First-principles data

HISS run on Ti3Zn2N (No. 213) finished: computed band gap = 0.00 eV
HSE06+D3 run on Ag2TeI6 (No. 162) finished: computed band gap = 2.11 eV
WC run on WMo2Al (No. 131) finished: computed band gap = 0.00 eV
HSE12s run on Ca2Ag6Zn (No. 164) finished: computed band gap = 0.00 eV
HSE06 run on Ag2CuAu3I8 (No. 5) finished: computed band gap = 0.00 eV
HISS run on HgP2 (No. 33), (100) facet, d_slab = 4.9 Å finished: computed band gap = 2.08 eV
HSE12 run on potassium hexafluoroarsenate (KAsF6) (No. 12), (001) facet, d_slab = 4.2 Å finished: computed band gap = 9.34 eV
PBEsol run on VW2Si6 (No. 139) finished: computed band gap = 0.00 eV
evGW@r²SCAN run on Y4TeSSe4 (No. 8) finished: computed band gap = 2.56 eV
PBEsol run on CaNiSi2, (11-20) surface slab, film thickness ~8 Å, plane indexed on the ordered lattice finished: computed band gap = 0.00 eV
PBEsol run on Ni3AsS, (010) surface slab, film thickness ~13 Å, plane indexed on the ordered lattice finished: computed band gap = 0.00 eV
PBEsol+D3 run on Ga4AlN3P2 (C2) finished: computed band gap = 1.43 eV
HISS run on Ti3Cu4Si2 (No. 189), (10-10) facet, d_slab = 10.5 Å finished: computed band gap = 0.00 eV
HSE06 run on Rb2Ni3S4 (No. 69) finished: computed band gap = 2.27 eV
PBEsol run on Sr2HfS4 (No. 55), (100) facet, d_slab = 10.9 Å finished: computed band gap = 1.45 eV
HISS run on CaRhAsF (No. 129), (101) facet, d_slab = 10.8 Å finished: computed band gap = 0.00 eV
PBEsol+D3(BJ) run on Ga3Bi (No. 194), (10-10) facet, d_slab = 17.1 Å finished: computed band gap = 0.00 eV
HSE06 run on nitinol (TiNi) (No. 63) finished: computed band gap = 0.00 eV [experiment: TiNi (phase not stated): band gap = 0 eV (metallic, no gap)]
LDA run on zircon-type ytterbium orthovanadate, (100) facet, d_slab = 10.5 Å finished: computed band gap = 0.00 eV [experiment: bulk YbVO4 (I41/amd): band gap = 3.79 eV (optical absorption)]
r2SCAN run on YCo2Ga2 (P4/nmm) finished: computed band gap = 0.00 eV
HSEsol run on AgCuHgSiS4 (No. 82), (100) facet, d_slab = 5.5 Å finished: computed band gap = 2.04 eV
rev-vdW-DF2 run on NbAsSe5 (No. 11), isolated sheet, 1 monolayer finished: computed band gap = 0.00 eV
PBEsol run on MnPt2Cu6 (No. 12), (100) facet, d_slab = 15.8 Å (remark: not the ground state) finished: computed band gap = 0.00 eV
TASK run on NaGeBiTe3 (Cm) finished: computed band gap = 1.46 eV
HISS run on ScPd4Au3 (No. 139) finished: computed band gap = 0.00 eV
r2SCAN run on Ir2Co4Pt (No. 44) finished: computed band gap = 0.00 eV
HSE06 run on Sr3InAlSi2 (No. 44), (100) facet, d_slab = 8.5 Å finished: computed band gap = 0.00 eV
HISS run on strontium iodide (SrI2) (No. 166), isolated sheet, 1 monolayer finished: computed band gap = 5.73 eV
r²SCAN+D3(BJ) run on Sb6SeTe8 (No. 12), isolated sheet, N = 2 layers finished: computed band gap = 0.60 eV
HSE06 run on V5W2Cr (No. 139), (100) facet, d_slab = 8.5 Å finished: computed band gap = 0.00 eV
rev-vdW-DF2 run on Hf4Fe4Ir2Rh2AlIn3 (No. 42) finished: computed band gap = 0.00 eV
r²SCAN+SOC run on CaLa2Te3 (P-3m1), (10-10) surface, 3.9 Å film finished: computed band gap = 0.00 eV